monoclinic SnSi2O6 in C2, monoclinic
functional: HSE06@PBE
computed E_g: 5.4 eV

hexagonal Ga2ZnSnO6 in P-6m2, hexagonal
functional: DFT-PBEsol
computed E_g: 0.0 eV

rhombohedral Pb2SSe in R-3m, rhombohedral
functional: DFT-PBE
computed E_g: 0.5 eV
experiment: PbS0.5Se0.5 (alloy, Fm-3m): band gap 0.33 eV (300 K)

zincblende SiGe, at p = 4 GPa
functional: DFT-PBE
computed E_g: 0.4 eV
experiment: Si0.5Ge0.5 (alloy, amorphous): optical gap 1.45 eV (film, hydrogenated a-Si,Ge:H, about 50 at.% Ge, glow discharge, Tauc plot)

WZ GaAs, ε_biax = +3% in the (0001) plane, all other strains zero
functional: MS2
computed E_g: 0.5 eV
experiment: unstrained GaAs (phase not stated): band gap 1.42 eV (crystalline material)

w-BN in P63mc, -2% biaxial strain in the (11-20) plane
functional: GW (G0W0 from LDA)
computed E_g: 7.0 eV
experiment: unstrained BN (phase not stated): band gap 6.4 eV (300 K, indirect)

rhombohedral InAlSb2 in R3m, rhombohedral, at p = 8 GPa
functional: revPBE
computed E_g: 0.8 eV

cubic LiZnN in F-43m, cubic
functional: GW (G0W0 from PBE)
computed E_g: 1.1 eV
experiment: band gap 1.91 eV (at an unstated temperature)

anti-CdCl2-type Cs2O in R-3m, rhombohedral, (0001) biaxial strain, ε = -1.2%
functional: DFT (LDA)
computed E_g: 1.2 eV
experiment: unstrained Cs2O (R-3m): band gap 2.0 eV (approximate)

SnSe2, 2D sheet
functional: HSE03
computed E_g: 1.3 eV

monoclinic KCr3O8 in C2/m, monoclinic, uniaxial strain ε = -2% along [001]
functional: DFT (LDA)
remark: doubtful: the gap is so narrow that the bands may be crossed or inverted
computed E_g: 0.1 eV

LiCl in I4/mmm
functional: rev-vdW-DF2
computed E_g: 5.5 eV
experiment: LiCl (Fm-3m): band gap 9.4 eV

orthorhombic MnGeTe2 in Pmmm, orthorhombic
functional: DFT-PBE
computed E_g: 0.0 eV

hexagonal WTaTe4 in P-6m2, hexagonal
functional: rev-vdW-DF2
computed E_g: 0.0 eV

cubic HoAuSn in F-43m, cubic, ε_biax = +3% in the (001) plane, all other strains zero
functional: DFT-PBEsol
computed E_g: 0.0 eV

Li3PO4 in Pnma, -2% biaxial strain in the (001) plane
functional: DFT-r2SCAN
computed E_g: 6.8 eV
experiment: unstrained Li3PO4 (γ, Pnma): band gap 8.0 eV (single crystal)

Mg3ZnTe4 in Pm-3m
functional: DFT (LDA)
computed E_g: 0.0 eV

rhombohedral CdZnSeTe in R3m, rhombohedral
functional: revTPSS
computed E_g: 0.9 eV

orthorhombic SnGeO4 in Cmmm, orthorhombic
functional: DFT-r2SCAN
computed E_g: 1.7 eV

rocksalt CsCl, at p = 4 GPa
functional: DFT-r2SCAN
remark: doubtful
computed E_g: 5.5 eV
experiment: CsCl (CsCl type, Pm-3m) at ambient pressure: band gap 8.3 eV (mostly low-temperature values)

MgScGaSnN4 in Pm, +3.6% biaxial strain in the (100) plane, other dimensions held
functional: DFT-PBEsol
computed E_g: 0.9 eV

NiHfO3 in R3c, on the lattice of NiTiO3
functional: DFT-HSE06
computed E_g: 5.3 eV

trigonal BeCdNCl in P3m1, trigonal, at p = 10 GPa
functional: GLLB-SC
computed E_g: 1.7 eV

monoclinic W2GeSi3 in Cm, monoclinic, uniaxial strain ε = +2% along [001]
functional: DFT-r2SCAN
computed E_g: 0.0 eV

orthorhombic InTaSe4 in Cmmm, orthorhombic, cell parameters taken from BiTaSe4
functional: PBEsol+D3(BJ)-ATM+SOC
computed E_g: 0.0 eV

monoclinic In6AsSb5 in Pm, monoclinic
functional: DFT-PBEsol
computed E_g: 0.0 eV

trigonal Ge3Si in P3m1, trigonal, (0001) biaxial strain, ε = -4.5%
functional: B3PW91
computed E_g: 0.9 eV

orthorhombic PbBr2 in Cmce, orthorhombic, (001) biaxial strain, ε = +0.5%
functional: GW (G0W0 from PBE)
computed E_g: 3.7 eV
experiment: unstrained PbBr2 (Pnma): band gap 4.1 eV (8 K, two-photon excitation spectroscopy)

monoclinic Pd4GeSi3 in Pm, monoclinic, ε_biax = +3.6% in the (001) plane, all other strains zero
functional: DFT-PBEsol
computed E_g: 0.0 eV

InP, sheet
functional: WC
computed E_g: 0.0 eV

monoclinic TaNb2VO10 in Pm, monoclinic, uniaxial strain ε = +1.5% along [100]
functional: PBE+D3(BJ)
computed E_g: 1.7 eV

Ga5Al2P2As5 in R3m, +3% uniaxial strain along [1-100]
functional: RPBE
computed E_g: 0.5 eV